DFT results

Q: What does DFT (LDA) give for Ca4NiO3 (P4mm)?
A: The shear elastic modulus is 58 GPa and the Young's modulus is 147 GPa.

Q: What does r2SCAN+rVV10 give for spinel magnesium thioaluminate?
A: The average volume per atom is 18.7 Å³ per atom.
In experiments on MgAl2S4 (Pnma), the volume is 19.10 Å³/atom (diffraction).

Q: What does DFT-r2SCAN give for Ca₃GaN (Pm3̄m, cubic)?
A: The ΔH_f is -0.71 eV per atom.

Q: What does r2SCAN, quasi-harmonic to first order give for HgAl2SiSb4 (I-42m)?
A: The r2SCAN-calculated average linear thermal expansivity at T = 300 K is 6.1 10⁻⁶/K, the mean linear CTE (300–1000 K, r2SCAN) is 6.7 10⁻⁶/K, the r2SCAN Grüneisen parameter γ at 300 K is 0.76 and the α_V B_T (300 K, r²SCAN) is 0.97 MPa/K.